Computed values

Ti3AlN in Pm-3m, +3.6% uniaxial strain along [001] | GGA-PBEsol | volume 13.8 Å³/atom
antifluorite K2OsBr6, +2% uniaxial strain along [111] | r²SCAN | net magnetic moment 0.22 μB/atom
CsCuBr3 in P6_3/mmc, no. 194 | r²SCAN | volume 30.8 Å³/atom; vs experiment: CsCuBr3 (C2221): volume 30.98 Å³/atom (diffraction)
Ni2AgAuSe8 in C2/m, no. 12 | LDA | density of states within about 0.4 eV of the Fermi level 0.475 states/eV per atom
TiNb5NiPt in Pmm2, no. 25, -0.75% biaxial strain in the (100) plane | r2SCAN+SOC | density of states within about 0.2 eV of the Fermi level 0.758 states/eV per atom
Pt6Cu2Zn in Fmmm, no. 69 | PET-OMat-S (machine-learned potential) | shear modulus (Hill average) 67.30 GPa | Young's modulus (Hill average) 181.6 GPa | Poisson's ratio (Hill average) 0.349 | longitudinal speed of sound in a polycrystal 4.103 km/s | transverse speed of sound in a polycrystal 1.975 km/s | elastic Debye temperature 270.6 K
InGa3PNAs2 in Pmm2, no. 25 | GGA-PBEsol | density of states within about 0.2 eV of the Fermi level 0.067 states/eV per atom
PdPtNi6 in P-6m2, no. 187, spins alternating (0001) planes | GGA-PBEsol | density 11.77 g/cm³ | mean distance to the nearest neighbour 2.487 Å
NiCu2Mn2O6 in R3, no. 146 | r²SCAN (remark: doubtful) | hole mass (harmonic mean over directions) 1.643 m_e
MnW5 in Cmmm, no. 65, no spin | GGA-PBEsol | lattice constant a 4.386 Å | lattice constant b 13.10 Å | lattice constant c 3.109 Å | density 18.11 g/cm³ | mean distance to the nearest neighbour 2.652 Å
Ag4CuIn5 in P3m1, no. 156 | OFR2 (remark: doubtful: it includes the strain energy of another functional's geometry) | formation energy 0.07 eV/atom
SnPtS2Te2 in P2/m, no. 10, on the lattice of TiPtS2Te2 | rSCAN | density of states within about 0.2 eV of the Fermi level 0.255 states/eV per atom
zinc blende MgSe in F-43m, no. 216, +3% biaxial strain in the (001) plane, other dimensions held | LDA | energy relative to the unstrained cell 14.42 meV/atom | mean in-plane stress, positive in tension 2.866 GPa
La2Co2PbGe3Si2 in C2, no. 5 | HSE06 | density of states within about 0.4 eV of the Fermi level 0.280 states/eV per atom
Mg5ZnSSe5 in R3, no. 146 | PET-OMAD-S (machine-learned potential) | formation energy -1.16 eV/atom
CaV2O6 in C2/m, no. 12, +1.2% biaxial strain in the (001) plane | r²SCAN | volume 14.4 Å³/atom
RaAg2SiS4 in I222, no. 23, +1.2% shear strain between [010] and [001] | HSE06 | mean distance to the nearest neighbour 2.374 Å | shortest distance from Ag to its first shell of neighbours 2.527 Å | longest distance from Ag to its first shell of neighbours 2.528 Å
MgCl2, free-standing 2D crystal, +1% biaxial strain in its plane | HSE06 | lowest optical phonon at the zone centre (negative if imaginary) 153.5 cm⁻¹
GdNiGe in P6_3/mmc, no. 194 | PET-OMat-S (machine-learned potential) (remark: doubtful: it relaxed to a cell whose proportions differ from the given one's by over 8%) | shear modulus (Hill average) 27.23 GPa | Young's modulus (Hill average) 73.50 GPa | elastic constant C11 137.4 GPa | elastic constant C12 86.35 GPa | elastic constant C13 67.88 GPa | elastic constant C33 75.80 GPa
ordered Co2Ge0.5Si0.5 in P4/mmm, no. 123, on the lattice of Pt4GeSi | MS-B86bl | calculated band gap 0.00 eV
LiScPb2O6 in R3, no. 146 | GGA-PBEsol (remark: without LO-TO splitting) | highest zone-center phonon frequency 570 cm-1
Ag5F4Cl in I4/m, no. 87 | HSE06 (remark: doubtful: it includes the strain energy of another functional's geometry) | formation energy -0.98 eV/atom
ScCu4Sn in F-43m | LDA (VWN) | density of states within about 0.2 eV of the Fermi level 0.686 states/eV per atom
C12H8O2S in C2/c, at 0.5 GPa | r2SCAN+D3(BJ) | calculated band gap 2.98 eV
Cd3Zn3SeTe5 in P2/m, no. 10, at 6 GPa | r²SCAN | lattice constant a 6.993 Å | lattice constant b 4.006 Å | lattice constant c 9.883 Å | density 7.501 g/cm³ | mean distance to the nearest neighbour 2.763 Å | shortest distance from Zn to its first shell of neighbours 2.705 Å
V6Ga2C in P4/mmm, no. 123 | AM05 (remark: doubtful: it includes the strain energy of another functional's geometry) | formation energy -0.33 eV/atom
ordered Hf0.5Ti2.5Sn2 in P4/m, no. 83 | HSE06 | density of states within about 0.2 eV of the Fermi level 0.567 states/eV per atom
BC2V6 in R-3, no. 148, -1% biaxial strain in the (0001) plane | r²SCAN | volume 10.8 Å³/atom
C16H10ZnN4O2 in P-1, no. 2 | rVV10 | hole mass (harmonic mean over directions) 2.601 m_e | shear modulus (Hill average) 6.56 GPa | Young's modulus (Hill average) 17.62 GPa | Poisson's ratio (Hill average) 0.343
C16H22Br6F2As2Sn in P-1 | HSE06+D3(BJ) | mean electron effective mass 1.56 m_e
Co3PtNi2 in P2/m, no. 10, +1.5% uniaxial strain along [010] | HSE06 | density of states within about 0.2 eV of the Fermi level 0.287 states/eV per atom | spin polarisation near the Fermi level -30.44 % | largest spin moment on one atom 2.244 μB
MoTi2Se3Te3 in P3m1 | SevenNet-l3i5 (machine-learned potential) (remark: doubtful: it includes the strain energy of another functional's geometry) | formation energy -0.77 eV/atom